Computed values

Q: What does PBE give for Li2TaAsO6 in R-3?
A: The calculated VBM–CBM gap is 2.7 eV.

Task: estimate the HSE06 result for CrTaO₄ in Cmmm (-3% biaxial strain parallel to (001), zero out-of-plane strain) (remark: doubtful: the step to a band edge, which was taken from another method's bands, may not hold here).
Answer: calculated VBM–CBM gap 2.2 eV
Experimentally, unstrained CrTaO4 (alloy, P42/mnm) has a band gap of 2.82 eV (UV-vis diffuse reflectance).

Q: What does PBE give for KB₂C₆ in Amm2 (uniaxial strain ε = +1% along [010]) (remark: doubtful)?
A: The strain-induced change in total energy is 1.156 meV per atom.

Q: What does LDA give for MgPbPt₆O₈ in Pm-3?
A: The volume per atom is 12 Å³/atom.

Task: estimate the r2SCAN result for Na₂PtO₂ in Immm.
Answer: static εr 8

Q: What does PBE give for NbRu₃O₈ in R-3 (uniaxial strain ε = -3.6% along [1-100])?
A: The density of states within about 0.4 eV of the Fermi energy is 0.662 states/eV per atom, the strain-induced change in total energy is 13.12 meV per atom and the uniaxial stress (+ tensile, − compressive) is -11.32 GPa.

Q: What does PBEsol give for PbZn₄Se₅ in I4/mmm (remark: doubtful)?
A: The density of states within about 0.2 eV of the Fermi energy is 0.177 states/eV per atom.

Task: estimate the PBEsol result for Al₂GaN₃ in I4/mmm.
Answer: harmonic mean of the directional hole effective masses 0.708 m0, Voigt–Reuss–Hill shear modulus 195.6 GPa, E_VRH 466.7 GPa, single-crystal elastic constant C11 569.7 GPa and single-crystal elastic constant C12 19.28 GPa

Q: What does PBE give for Fe7Ni in P4/mmm (+1.5% shear strain between [110] and [001])?
A: The magnetic moment is 2.2 Bohr magnetons per atom.

Q: What does PBE give for Pb₂AlNbO₆ in P4/mmm (uniaxial strain ε = +3% along [110])?
A: The strain-induced change in total energy is 8.272 meV per atom and the uniaxial stress (+ tensile, − compressive) is 7.074 GPa.

Q: What does MACE-MPA-0 (machine-learned potential) give for rock-salt NdTe?
A: The volume per atom is 32 Å³/atom.
As measured, it has a volume of 30.50 Å³/atom (diffraction).

Task: estimate the PBE result for ordered Zr₀.₅Ti₀.₅N in P4/mmm (+1% (110) biaxial strain).
Answer: volume per atom 11 Å³/atom

Task: estimate the GW (G0W0@PBE) result for NaLiSe in F-43m.
Answer: calculated VBM–CBM gap 4.1 eV

Task: estimate the PBE0@PBE result for MgS in P6₃mc.
Answer: calculated VBM–CBM gap 5.2 eV

Task: estimate the LDA result for ZrTe₂ in P-3m1 (remark: doubtful: it includes the strain energy of another functional's geometry).
Answer: E_form -0.9 eV per atom
Experimentally, ZrTe2 (P-3m1) has a formation enthalpy of -294.1 kJ/mol (powder, 298.15 K, fluorine combustion calorimetry).

Task: estimate the PBE result for TaW₂ in I4/mmm.
Answer: lowest optical phonon frequency at Γ (imaginary shown as negative) 159.2 1/cm

Q: What does PBEsol give for InGaZnO4 in R3m (-2.4% uniaxial strain along [0001]) (remark: doubtful: the differences between the cells may be largely numerical noise or rounding)?
A: The harmonic mean of the directional hole effective masses is 1.043 m0.

Task: estimate the PBEsol result for CoAgGa in P3m1 (nonmagnetic calculation).
Answer: density of states within about 0.4 eV of the Fermi energy 0.942 states/eV per atom and energy difference ΔE relative to the calculation started from ferromagnetic (FM) order 60.29 meV per Co atom

Q: What does MACE-MPA-0 (machine-learned potential) give for L12 NiAu₃ in Pm-3m (uniaxial strain ε = +3% along [110])?
A: The volume per atom is 16 Å³/atom.

Task: estimate the PBEsol result for ordered Sc₀.₇₅In₀.₂₅N in R-3m (uniaxial strain ε = +3.6% along [1-100]) (remark: doubtful).
Answer: electron band mass 0.40 m0

Q: What does PBE give for TiTaNbCo₉ in P4mm?
A: The E_form is -0.2 eV per atom.

Q: What does PBEsol give for LiBiO₃ in R-3?
A: The electron band mass is 0.36 m0.

Q: What does PBE+D3(BJ) give for ordered Cd₀.₅Hg₀.₅Cl₂ in P-4m2?
A: The E_form is -0.9 eV per atom.

Q: What does r2SCAN give for Ru3Ir in P-6m2?
A: The volume per atom is 14 Å³/atom.